{"formula": "Hf3TiC4", "sg": "Pmmm", "case": "+2% biaxial strain in the (001) plane", "xc": "DFT-r2SCAN", "atomic volume [Å3/atom]": 12.3}
{"formula": "Al2BN3", "sg": "P63mc", "case": "at 8 GPa", "xc": "DFT-PBEsol", "atomic volume [Å3/atom]": 8.7}
{"formula": "cubic diamond (carbon)", "xc": "revPBE", "atomic volume [Å3/atom]": 5.7, "experiment": "volume 5.67 Å³/atom (diffraction)"}
{"formula": "tetragonal Ba2CaTi3O9", "sg": "P4/mmm, no. 123", "case": "+0.5% (001) biaxial strain", "xc": "SevenNet-0 (machine-learned potential)", "atomic volume [Å3/atom]": 12.8}
{"formula": "Ti2NbWCo8", "sg": "Pmm2", "case": "-1% biaxial strain in the (010) plane", "xc": "SevenNet-l3i5 (machine-learned potential)", "atomic volume [Å3/atom]": 12.2}
{"formula": "NiAs-type aluminium phosphide", "sg": "P6_3/mmc, no. 194", "xc": "PET-OMat-S (machine-learned potential)", "atomic volume [Å3/atom]": 16.2}
{"formula": "rhombohedral SrMgS2", "sg": "R-3m, no. 166", "xc": "LAK", "atomic volume [Å3/atom]": 22.6}
{"formula": "tetragonal InSc2AlN4", "sg": "P-4m2, no. 115", "case": "-0.75% (001) biaxial strain", "xc": "DFT-r2SCAN", "atomic volume [Å3/atom]": 13.6}
{"formula": "cubic Zn4SeS3", "sg": "P-43m, no. 215", "case": "pressurized to 10 GPa", "xc": "DFT-PBEsol", "atomic volume [Å3/atom]": 18.0}
{"formula": "rhombohedral BiSb3SeTe5", "sg": "R3m, no. 160", "case": "-1.5% uniaxial strain parallel to [1-100]", "xc": "PBE+D3(BJ)", "atomic volume [Å3/atom]": 30.9}
{"formula": "trigonal ScCuS2", "sg": "P3m1, no. 156", "case": "pressurized to 3 GPa", "xc": "PET-MAD-S 1.6 (machine-learned potential)", "atomic volume [Å3/atom]": 17.6, "experiment": "ScCuS2 (P3m1) at ambient pressure: volume 18.40 Å³/atom (diffraction)"}
{"formula": "trigonal GaAlPSb", "sg": "P3m1, no. 156", "case": "+3% (0001) biaxial strain", "xc": "PET-OMAD-S (machine-learned potential)", "atomic volume [Å3/atom]": 25.5}
{"formula": "Li2NbSbO6", "sg": "R3", "xc": "SevenNet-l3i5 (machine-learned potential)", "atomic volume [Å3/atom]": 11.8}
{"formula": "tetragonal Sr2ZrTiO6", "sg": "P4/mmm, no. 123", "case": "P4/mmm ordered phase, 67% dissimilar pairs", "xc": "PET-OMat-S+D3(BJ) (machine-learned potential)", "atomic volume [Å3/atom]": 13.1}
{"formula": "rhombohedral Sc2InGa2N5", "sg": "R-3m, no. 166", "xc": "DFT-PBEsol", "atomic volume [Å3/atom]": 10.8}
{"formula": "B1 sodium hydride", "xc": "DFT-PBE", "atomic volume [Å3/atom]": 13.7, "experiment": "volume 14.53 Å³/atom (diffraction)"}
{"formula": "zinc-blende gallium bismide", "xc": "DFT (LDA)", "atomic volume [Å3/atom]": 31.0}
{"formula": "orthorhombic BaCl2", "sg": "Pnma", "xc": "PET-MAD-S 1.6+D3(BJ) (machine-learned potential)", "atomic volume [Å3/atom]": 29.1, "experiment": "volume 29.24 Å³/atom (diffraction)"}
{"formula": "cubic tantalum metal", "sg": "Im-3m, no. 229", "case": "pressurized to 8 GPa", "xc": "PET-MAD-S 1.6 (machine-learned potential)", "atomic volume [Å3/atom]": 17.2, "experiment": "Ta (Im-3m) at ambient pressure: volume 18.06 Å³/atom (diffraction)"}
{"formula": "Ni3Sn", "sg": "P63/mmc", "xc": "DFT-PBE", "atomic volume [Å3/atom]": 13.2, "experiment": "volume 12.89 Å³/atom (diffraction)"}
{"formula": "tetragonal MnFe", "sg": "P4/mmm, no. 123", "xc": "SevenNet-0 (machine-learned potential)", "atomic volume [Å3/atom]": 10.5}
{"formula": "marcasite-type iron diselenide", "sg": "Pnnm, no. 58", "xc": "PET-OMat-S (machine-learned potential)", "atomic volume [Å3/atom]": 16.6, "experiment": "volume 16.58 Å³/atom (diffraction)"}
{"formula": "rhombohedral TaNb3Co8", "sg": "R3m, no. 160", "case": "+1.5% (0001) biaxial strain", "xc": "DFT-PBEsol", "atomic volume [Å3/atom]": 12.5}
{"formula": "BaGeF6", "sg": "R-3m", "case": "+2.4% biaxial strain in the (0001) plane", "xc": "WC", "atomic volume [Å3/atom]": 14.4, "experiment": "unstrained BaGeF6 (R-3m): volume 13.63 Å³/atom (diffraction)"}